Calculated properties

PBEsol, at 300 K with vibrations, on the crystal relaxed again in that run on monoclinic NaLiHSiB₃O₈ (P2₁/c, #14) finished: atomic volume = 10.1 A^3/atom; vs measured: volume = 9.90 Å³/atom (298 K, diffraction)
r2SCAN0 run on BiTeCl (P63mc) finished: atomic volume = 34.4 A^3/atom
HSE06+D3 run on MnP-type PdGe finished: atomic volume = 15.3 A^3/atom; vs measured: volume = 15.75 Å³/atom (diffraction)
AM05 run on δ-HfN finished: atomic volume = 11.4 A^3/atom; vs measured: volume = 11.53 Å³/atom (diffraction)
vdW-DF3-opt2 run on orthorhombic K₂CrO₄ (Pnma, #62) finished: atomic volume = 16.3 A^3/atom; vs measured: volume = 16.84 Å³/atom (diffraction)
r2SCAN0 run on body-centered cubic Ta finished: atomic volume = 18.0 A^3/atom; vs measured: volume = 18.06 Å³/atom (diffraction)
r2SCANh run on cubic YB₆ (Pm-3m, #221) finished: atomic volume = 9.7 A^3/atom
vdW-DF-cx run on cubic GdIn₃ (Pm-3m, #221) finished: atomic volume = 24.3 A^3/atom
vdW-DF-cx run on tetragonal Zn₃As₂ (P4₂/nmc, #137) finished: atomic volume = 20.1 A^3/atom; vs measured: volume = 20.33 Å³/atom (diffraction)
vdW-DF2 run on cubic Zr₃Al (Pm-3m, #221) finished: atomic volume = 22.1 A^3/atom; vs measured: volume = 21.18 Å³/atom (diffraction)
PBE+D3 run on tetragonal UAs₂ (P4/nmm, #129) finished: atomic volume = 20.3 A^3/atom; vs measured: volume = 21.15 Å³/atom (diffraction)
PBE+D3 run on perovskite KTaO₃ finished: atomic volume = 12.8 A^3/atom; vs measured: volume = 12.69 Å³/atom (298 K, diffraction)
r2SCAN0 run on Heusler Ni₂NbGa (Fm-3m, #225) finished: atomic volume = 12.8 A^3/atom
r2SCANh run on α-NaVO3 (C2/c) finished: atomic volume = 13.8 A^3/atom; vs measured: NaVO3 (Cc): volume = 13.74 Å³/atom (diffraction)
PBE run on HgSb4S8 (C2/c) finished: atomic volume = 25.8 A^3/atom; vs measured: volume = 24.64 Å³/atom (diffraction)
LDA run on tetragonal LaOCl (P4/nmm) finished: atomic volume = 18.3 A^3/atom; vs measured: volume = 19.47 Å³/atom (293 K, diffraction)
BEEF-vdW run on rhombohedral Zn₂In₂S₅ (R3m, #160) finished: atomic volume = 23.2 A^3/atom; vs measured: volume = 22.00 Å³/atom (diffraction)
vdW-DF2 run on La3LuSe6 (Pnnm) finished: atomic volume = 29.8 A^3/atom; vs measured: volume = 26.68 Å³/atom (193 K, diffraction)
r2SCANh run on tetragonal BaNd₂ZnO₅ (I4/mcm, #140) finished: atomic volume = 14.6 A^3/atom; vs measured: volume = 14.72 Å³/atom (diffraction)
PBEsol run on ZnSc2S4 (Fd-3m) finished: atomic volume = 20.1 A^3/atom
B3LYP run on InSb2S4Cl (C2/m) finished: atomic volume = 28.7 A^3/atom; vs measured: volume = 24.32 Å³/atom (293 K, diffraction)
PBE+D3 run on monoclinic BiVO₂(SeO₃)₂ (P2₁/c, #14) finished: atomic volume = 13.9 A^3/atom; vs measured: volume = 13.71 Å³/atom (293 K, diffraction)
r2SCAN+D4 run on chalcopyrite AgAlSe₂ finished: atomic volume = 24.3 A^3/atom; vs measured: volume = 23.83 Å³/atom (diffraction)
r2SCAN+rVV10 run on hcp Ru (P63/mmc) finished: atomic volume = 13.4 A^3/atom; vs measured: volume = 13.57 Å³/atom (diffraction)
r2SCAN-L run on monoclinic CrF₂ (P2₁/c, #14) finished: atomic volume = 13.3 A^3/atom; vs measured: volume = 12.96 Å³/atom (diffraction)
PBE run on Tl2Te3 (Cc) finished: atomic volume = 37.2 A^3/atom; vs measured: volume = 32.91 Å³/atom (diffraction)
r²SCAN run on LaAl (Cmcm) finished: atomic volume = 26.5 A^3/atom
rev-vdW-DF2 run on tetragonal Na₃MoO₄Cl (P4/nmm, #129) finished: atomic volume = 16.6 A^3/atom; vs measured: volume = 16.66 Å³/atom (296 K, diffraction)
revTPSS run on α-NbO2 (I41/a) finished: atomic volume = 11.8 A^3/atom; vs measured: volume = 11.72 Å³/atom (diffraction)
r2SCANh run on pyrite-type MnSe₂ (Pa-3, #205) finished: atomic volume = 22.2 A^3/atom; vs measured: volume = 22.02 Å³/atom (diffraction)
revPBE+D3 run on Cd4P2I3 (Pbca) finished: atomic volume = 28.1 A^3/atom; vs measured: volume = 28.83 Å³/atom (diffraction)
r²SCAN run on orthorhombic Fe₇C₃ (Pnma, #62) finished: atomic volume = 9.1 A^3/atom; vs measured: volume = 9.31 Å³/atom (diffraction)